DFT results

Calculations on TiNbRu2 (P4/mmm) with GGA-PBEsol (remark: without LO-TO splitting) yield a highest Γ-point phonon frequency of 297 1/cm.
Calculations on SbGaNAs (Pmm2) with MACE-MPA-0 (machine-learned potential) (remark: doubtful: it relaxed to a cell whose proportions differ from the given one's by over 8%; without LO-TO splitting) yield a highest Γ-point phonon frequency of 385 1/cm.
Calculations on Mo₂AsP (P6̄m2) with GGA-PBEsol (remark: without LO-TO splitting) yield a highest Γ-point phonon frequency of 425 1/cm.
Calculations on zinc aluminum selenide (ZnAl₂Se₄) (Fd3̄m) with GGA-PBEsol (remark: without LO-TO splitting) yield a highest Γ-point phonon frequency of 384 1/cm.
Calculations on Ga3AlSb4 (R3m) with GGA-PBEsol (remark: without LO-TO splitting) yield a highest Γ-point phonon frequency of 321 1/cm.
Calculations on NaSnAs (P6₃mc) with DFT-LDA (remark: without LO-TO splitting) yield a highest Γ-point phonon frequency of 225 1/cm.
Calculations on HfTaN₂ (P6̄m2) with r2SCAN meta-GGA (remark: without LO-TO splitting) yield a highest Γ-point phonon frequency of 655 1/cm.
With GGA-PBE, we obtain for tungsten monophosphide (WP) (I4₁md) (remark: without LO-TO splitting) a highest Γ-point phonon frequency of 440 1/cm.
With GGA-PBE, we obtain for L12 TiPd₃ (in the TiZn₃ lattice) (remark: without LO-TO splitting) a highest Γ-point phonon frequency of 206 1/cm.
Calculations on AgCuAl (P3m1) with DFT-LDA (remark: without LO-TO splitting) yield a highest Γ-point phonon frequency of 303 1/cm.
With GGA-PBE, we obtain for Li₃Cu (Pm3̄m) (remark: without LO-TO splitting) a highest Γ-point phonon frequency of 415 1/cm.
With GGA-PBEsol, we obtain for β′-CuZn (remark: without LO-TO splitting) a highest Γ-point phonon frequency of 210 1/cm.
With GGA-PBEsol, we obtain for L10 AuCu (pressurized to 9 GPa) (remark: without LO-TO splitting) a highest Γ-point phonon frequency of 229 1/cm.
Calculations on rock-salt CaO (Fm-3m) (-1.5% uniaxial strain along [001]) with GGA-PBEsol (remark: without LO-TO splitting) yield a highest Γ-point phonon frequency of 313 1/cm. Experiment gives unstrained CaO (Fm-3m) a highest zone-centre phonon of 295 cm⁻¹ (infrared dielectric response).
Calculations on alpha-trimagnesium diantimonide ((0001) biaxial strain, ε = +3%) with GGA-PBEsol (remark: without LO-TO splitting) yield a highest Γ-point phonon frequency of 232 1/cm.
Calculations on lanthanum hexaboride (LaB₆) (Pm3̄m) with GGA-PBEsol (remark: without LO-TO splitting) yield a highest Γ-point phonon frequency of 1293 1/cm. In the lab, LaB6 (Pm-3m) shows a highest zone-centre phonon of 1262 cm⁻¹ (single crystal, A1g mode, highest of the Raman-active modes, Raman scattering).
Calculations on Ni3Si (Pm-3m) (-0.8% uniaxial strain along [111]) with GFN1-xTB (tight binding) (remark: without LO-TO splitting) yield a highest Γ-point phonon frequency of 161 1/cm.
With GGA-PBEsol, we obtain for anatase-type ZrO2 (I41/amd) (remark: without LO-TO splitting) a highest Γ-point phonon frequency of 616 1/cm. As measured, ZrO2 (monoclinic, P21/c) has a highest zone-centre phonon of 757 cm⁻¹ (highest Raman-active mode, Raman spectroscopy).
With SevenNet-l3i5 (machine-learned potential), we obtain for Hf₂ZrTiN₄ (I4̄m2) (remark: without LO-TO splitting) a highest Γ-point phonon frequency of 537 1/cm.
Calculations on Sc₂GaN₃ (I4/mmm) with PET-OMAD-S (machine-learned potential) (remark: without LO-TO splitting) yield a highest Γ-point phonon frequency of 666 1/cm.
Calculations on Ti₃AlB (Pm3̄m) with PET-OMAD-S (machine-learned potential) (remark: without LO-TO splitting) yield a highest Γ-point phonon frequency of 700 1/cm.
With GGA-PBEsol, we obtain for wurtzite zinc monosulfide (P6₃mc) (remark: without LO-TO splitting) a highest Γ-point phonon frequency of 338 1/cm. When ZnS (F-43m) is measured, the highest zone-centre phonon is 276.9 cm⁻¹ (inelastic neutron scattering at room temperature).
With GGA-PBEsol, we obtain for TaZr₂NbN₄ (P6̄m2) (remark: without LO-TO splitting) a highest Γ-point phonon frequency of 661 1/cm.
With GGA-PBEsol, we obtain for layered α-lithium aluminium oxide ([0001] axis strained uniaxially by -3%) (remark: without LO-TO splitting) a highest Γ-point phonon frequency of 718 1/cm.
With PET-OMAD-S (machine-learned potential), we obtain for δ′-NbN (P63/mmc) (remark: without LO-TO splitting) a highest Γ-point phonon frequency of 657 1/cm.
Calculations on ferroelectric lithium metatantalate (R3c) with PET-OMAD-S (machine-learned potential) (remark: without LO-TO splitting) yield a highest Γ-point phonon frequency of 891 1/cm.
Calculations on Ga₂AlP₃ (I4̄m2) with PET-OMAD-S (machine-learned potential) (remark: without LO-TO splitting) yield a highest Γ-point phonon frequency of 437 1/cm.
With GGA-PBEsol, we obtain for ScPd3 (Pm-3m) (on the lattice of TiPd3) (remark: without LO-TO splitting) a highest Γ-point phonon frequency of 250 1/cm.